Simulation summary

* Ba2YRuO6 (Fm-3m): revPBE largest spin moment on one atom 1.847 μB [experiment: ordered moment = 2.2 μB (B-site ordered cubic double perovskite, powder, for Ru, neutron diffraction)]
* CrBr<sub>2</sub> (chromium(II) bromide) (C2/m): PBEsol0 (remark: not the ground state) largest spin moment on one atom 3.808 μB
* CsVMo2O8 (P-3m1), at 2 GPa: PBEsol largest spin moment on one atom 1.510 μB
* Re2Mn4O9 (P-3c1): r2SCAN largest spin moment on one atom 4.450 μB
* V<sub>3</sub>Co<sub>3</sub>B (Fd-3m): PBE largest spin moment on one atom 0.000 μB
* CaCr<sub>2</sub>P<sub>2</sub>O<sub>10</sub> (Fddd): r2SCAN largest spin moment on one atom 2.400 μB
* calcite-type nickel carbonate: LDA largest spin moment on one atom 1.444 μB [experiment: ordered moment = 1.9 μB (for Ni, at 4.5 K, by neutron diffraction, on a powder)]
* Pb<sub>2</sub>CoWS<sub>6</sub> (Fm-3m), under 8 GPa pressure: revTPSS largest spin moment on one atom 0.864 μB
* LiCrPBr (P3m1), biaxially strained by +4.5% in the (0001) plane: HSE06 largest spin moment on one atom 3.338 μB
* MgFe<sub>2</sub>O<sub>4</sub> (magnesium ferrite) (Cmcm): PBE largest spin moment on one atom 3.495 μB [experiment: MgFe2O4 (spinel, Fd-3m): ordered moment = 3.89 μB (for Fe, Fe3+ on tetrahedral A site, 14 mol% Mg on A sites, neutron diffraction)]
* YV<sub>4</sub>Si<sub>2</sub> (P4<sub>2</sub>/mnm): PBE largest spin moment on one atom 0.000 μB
* LiNi2InF8 (I422): mBJ largest spin moment on one atom 1.880 μB
* CrTiCN (Cm), biaxially strained by +2.4% in the (001) plane: HSE06 largest spin moment on one atom 2.590 μB
* Ba<sub>3</sub>Sr<sub>2</sub>V<sub>4</sub>O<sub>15</sub> (P-3m1): PBE+U largest spin moment on one atom 0.000 μB
* Mg<sub>2</sub>FeNb<sub>2</sub>O<sub>8</sub> (C2/c): PBE+U largest spin moment on one atom 3.750 μB
* Co<sub>2</sub>NiPtGe<sub>2</sub>Si<sub>2</sub> (P4mm): PBEsol largest spin moment on one atom 0.097 μB, energy relative to the Pmm2 order 0.211 meV/atom
* Ni (I4/mmm): WC largest spin moment on one atom 0.000 μB [experiment: Ni (fcc, Fm-3m): ordered moment = 0.6 μB (for Ni, 0 K, neutron diffraction)]
* rutile-type cobalt(II) fluoride: rSCAN largest spin moment on one atom 2.601 μB [experiment: ordered moment = 2.57 μB (rutile, powder, for Co, neutron diffraction)]
* CdMnS<sub>2</sub> (P3m1): PBEsol largest spin moment on one atom 4.333 μB
* CsMnCl<sub>3</sub> (cesium manganese chloride) (R-3m), [1-100] axis strained uniaxially by -3%: PBEsol (remark: not the ground state) largest spin moment on one atom 4.419 μB, energy relative to the unstrained cell 2.659 meV/atom, uniaxial stress, positive in tension -0.991 GPa
* ZnCoF<sub>4</sub> (Cmmm): mBJ largest spin moment on one atom 2.858 μB
* Ag2CoGaF7 (Imma): PBE+U largest spin moment on one atom 2.790 μB
* LiFeS2 (C2/m): PBE largest spin moment on one atom 0.890 μB
* TaVO<sub>4</sub> (P2<sub>1</sub>/c): LAK largest spin moment on one atom 1.822 μB
* WCrO<sub>4</sub> (P-42<sub>1</sub>m): PBE largest spin moment on one atom 1.611 μB
* Rb<sub>2</sub>KCrO<sub>3</sub> (P2<sub>1</sub>/c): r2SCAN largest spin moment on one atom 2.690 μB
* CsMn<sub>2</sub>O<sub>3</sub> (R-3m): PBE+U largest spin moment on one atom 4.610 μB
* Co2Cu3Al5 (P4/mmm): PBE largest spin moment on one atom 0.409 μB
* PbNdZnTaO<sub>6</sub> (F-43m), under 5 GPa pressure: LAK largest spin moment on one atom 2.947 μB
* RbMoIn<sub>2</sub>F<sub>6</sub> (Fm-3m): PBE0@PBE largest spin moment on one atom 2.438 μB
* CrTaO4 (Cmmm): r2SCAN largest spin moment on one atom 2.833 μB
* MgNiO<sub>2</sub> (R-3m), (0001) plane strained biaxially by +2.4%, remaining dimensions unchanged: PBEsol largest spin moment on one atom 1.514 μB, energy relative to the unstrained cell 13.34 meV/atom, mean in-plane stress, positive in tension 9.729 GPa